Calculated properties

Q: What does r2SCAN meta-GGA give for Au2 Rh1 Sc1 [P4/mmm, No. 123] (-1.5% uniaxial deformation along [110])?
A: The volume is 16 Å³ per atom.

Task: estimate the DFT (PBEsol) result for Cd2 Hg1 S1 Se1 Te1 [C2, No. 5] (remark: doubtful: it relaxed to a cell whose proportions differ from the given one's by over 8%).
Answer: volume 29 Å³ per atom

Task: estimate the PET-OMAD-S (machine-learned potential) result for I1 Na1 Sr1 Te1 [R3m, No. 160].
Answer: volume 36 Å³ per atom

Q: What does mBEEF give for Ba1 Cu2 S2 [P-3m1, No. 164]?
A: The volume is 20 Å³ per atom.
In the lab, Ba1 Cu2 S2 (Pnma) shows a volume of 19.67 Å³/atom (diffraction).

Task: estimate the r2SCAN+D3(BJ)-ATM result for layered lithium niobite.
Answer: volume 9 Å³ per atom
In the lab, it shows a volume of 9.66 Å³/atom (diffraction).

Task: estimate the SevenNet-l3i5 (machine-learned potential) result for Al1 In4 N2 P3 [R3m, No. 160].
Answer: volume 21 Å³ per atom

Task: estimate the MACE-MPA-0 (machine-learned potential) result for Fe3 V1 Zr2 [R-3m, No. 166] (external pressure of 16 GPa).
Answer: volume 14 Å³ per atom

Q: What does PET-MAD-S 1.6 (machine-learned potential) give for Cd1 Hg5 S2 Se4 [P1, No. 1] (under biaxial strain of -1% in the (001) plane)?
A: The volume is 28 Å³ per atom.

Q: What does DFT-LDA give for Al4 As4 Ga1 Sb1 [Imm2, No. 44]?
A: The volume is 23 Å³ per atom.

Q: What does MACE-MPA-0 (machine-learned potential) give for In1 Ni6 Sn1 [P-6m2, No. 187]?
A: The volume is 13 Å³ per atom.

Q: What does EAM (force field) give for Ta3WCo2 [Fmm2]?
A: The volume is 15 Å³ per atom.

Q: What does r2SCAN meta-GGA give for Co2 Hf1 Si2 [I4/mmm, No. 139] (under biaxial strain of +0.75% in the (100) plane)?
A: The volume is 13 Å³ per atom.